First-principles data

According to r2SCAN, In$_{5}$Li$_{2}$ (space group C2/m) has a V/N of 22.7 Å3/atom.
According to r2SCAN, CdNi$_{6}$Y$_{12}$ (space group Im$\bar{3}$) has a V/N of 24.2 Å3/atom.
According to r2SCAN, Ti4CN3 (space group R-3m) has a V/N of 9.6 Å3/atom.
According to r2SCAN, Pd$_{4}$Ba$_{3}$As$_{4}$ (space group Pmmm) has a V/N of 23.6 Å3/atom.
According to r2SCAN+rVV10, SiTeS (space group C2/m) has a V/N of 29.9 Å3/atom.
According to r2SCAN, Ta4FeGa (space group P4/mcc) has a V/N of 16.4 Å3/atom.
At the r2SCAN level, Pt$_{3}$Ca (space group Pm$\bar{3}$m) shows a V/N of 16.8 Å3/atom.
According to r2SCAN+rVV10, AlCuSeS (space group I2$_{1}$2$_{1}$2$_{1}$) has a V/N of 19.7 Å3/atom.
According to r2SCAN, ScGd$_{3}$O$_{6}$ (space group Cmc2$_{1}$) has a V/N of 14.1 Å3/atom.
At the r2SCAN level, ScTi9N9 (space group P-1) shows a V/N of 10.1 Å3/atom.
Experimentally, BN (F-43m) has a volume of 5.91 Å³/atom (diffraction). According to r2SCAN+rVV10, BN (boron nitride) (space group Fmm2) has a V/N of 8.9 Å3/atom.
According to r2SCAN, OsPbO$_{3}$ (space group Fd$\bar{3}$m) has a V/N of 13.8 Å3/atom.
At the r2SCAN+rVV10 level, GaInTe (space group P3m1) shows a V/N of 26.9 Å3/atom.
As measured, SrGeTeO6 (P312) has a volume of 13.34 Å³/atom (diffraction). According to HSE06, SrGeTeO$_{6}$ (space group P312) has a V/N of 13.5 Å3/atom.
At the r2SCAN level, Sc$_{4}$SeS$_{2}$ (space group R$\bar{3}$m) shows a V/N of 19.8 Å3/atom.
At the r2SCAN level, Hg3SeS2 (space group Imm2) shows a V/N of 27.2 Å3/atom.
According to r2SCAN, Zr₃Tc₂Zn (space group P4/mmm) has a V/N of 18.0 Å3/atom.
At the r2SCAN level, Sr2Cu15Zn2 (space group R-3m) shows a V/N of 14.3 Å3/atom.
At the HSE06 level, LuTlO$_{3}$ (space group P6$_{3}$cm) shows a V/N of 14.3 Å3/atom.
At the r2SCAN level, Ga$_{3}$RuCa$_{2}$ (space group P6$_{3}$/mmc) shows a V/N of 19.2 Å3/atom.
According to r2SCAN, LaMg4Zn2 (space group P42/mnm) has a V/N of 22.5 Å3/atom.
When BeSiN2 (Pna21) is measured, the volume is 8.36 Å³/atom (diffraction). At the r2SCAN+rVV10 level, orthorhombic beryllium silicon nitride (space group Pna2$_{1}$) shows a V/N of 8.3 Å3/atom.
As measured, Al2Si2O9H4 (P1) has a volume of 9.67 Å³/atom (2 K, diffraction). At the r2SCAN+D4 level, Al$_{2}$Si$_{2}$O$_{9}$H$_{4}$ (space group P1) shows a V/N of 9.6 Å3/atom.
At the r2SCAN level, Ga$_{3}$PtY$_{4}$ (space group Imm2) shows a V/N of 23.4 Å3/atom.